Computed values

NbRu2Al in P4/mmm (+2.4% strain along [100], no Poisson relaxation) was studied in GGA-PBE, where its ⟨dNN⟩ equals 2.692 angstrom, its shortest center-to-vertex distance in the Nb coordination polyhedron equals 2.717 angstrom and its d_max from Nb to its first coordination shell equals 2.717 angstrom.

cobalt monoselenide in P63/mmc (at 3 GPa) was studied in GGA-PBEsol, where its average volume per atom equals 13.7 Å³ per atom. Measurements on CoSe (P63/mmc) at ambient pressure find a volume of 15.12 Å³/atom (diffraction).

Within DFT-LDA, AlAsO4 in P3121 is found to have a CBM effective mass of 0.53 m_0.

Within HSE, aktashite (Cu6Hg3As4S12) (uniaxial strain ∥ [0001]: +1.5%) is found to have a calculated smallest valence-to-conduction band gap at the same k-point of 1.149 eV.

IrAg in P-6m2 was studied in PET-OMat-S (machine-learned potential), where its formation energy per atom equals 0.36 eV per atom.

In4Ga3As3Sb4 in Cm (at 4.5 GPa) was studied in r²SCAN, where its a equals 18.61 angstrom, its unit-cell parameter b equals 4.278 angstrom, its c lattice constant equals 10.42 angstrom, its mass density equals 5.965 g/cc, its ⟨dNN⟩ equals 2.543 angstrom and its shortest center-to-vertex distance in the In coordination polyhedron equals 2.586 angstrom.

2H-zinc monosulfide (-2.4% isotropic strain within the (0001) plane) was studied in PET-OMat-S (machine-learned potential), where its energy relative to the unstrained structure equals 10.90 meV atom⁻¹ and its half-trace of the in-plane stress tensor (compression negative) equals -3.703 GPa.

Within DFT-LDA, SiGe in P3m1 is found to have an elastic Debye temperature θD of 468.3 K.

Within PET-MAD-S 1.6 (machine-learned potential), HfNb4C2N3 in R-3m (remark: without LO-TO splitting) is found to have a highest optical phonon frequency at Γ of 620 1/cm.

Within GGA-PBEsol, SnSi2 in P3m1 is found to have a density of states within about 0.4 eV of the Fermi energy of 0.172 states/eV per atom.

Within GGA-PBE, LiGaAsCl in I212121 (at 6 GPa) (remark: without LO-TO splitting) is found to have a highest optical phonon frequency at Γ of 442 1/cm.

Within MACE-MPA-0 (machine-learned potential), Sr2TiRuO6 in I4/m is found to have a lowest zone-center optical phonon frequency (negative if imaginary) of 14.38 1/cm.